| compound | symmetry | theory | calculated electronic band gap [eV] | expt. |
|---|---|---|---|---|
| Ca2PN3 | Cmce | hybrid DFT (HSE06) | 3.89 | - |
| cubic Ba2CaWO6 | - | hybrid DFT (HSE06) | 4.27 | Ba2CaWO6 (I4/m): band gap = 3.6 eV (powder, diffuse reflectance) |
| Cu3VSe4 | P-43m | hybrid DFT (HSE06) | 1.77 | - |
| Ga2ZrCl6 | P2_1/c | hybrid DFT (HSE06) | 3.41 | - |
| Ca3MgO4 | Pm-3m | hybrid DFT (HSE06) | 5.02 | - |
| Cu2ZnSiS4 | Pc | r²SCAN+rVV10 | 2.16 | Cu2ZnSiS4 (orthorhombic, wurtzite-derived, Pmn21): band gap = 3.25 eV |
| AgAsS2 | R-3 | DD-RSH-CAM with spin-orbit coupling | 2.35 | AgAsS2 (phase not stated): band gap = 2.08 eV (295 K, indirect, polarization perpendicular to crystal axis, indirect absorption edge) |
| In2(N2H6)F8·2H2O | P-1 | hybrid DFT (HSE06) | 7.19 | - |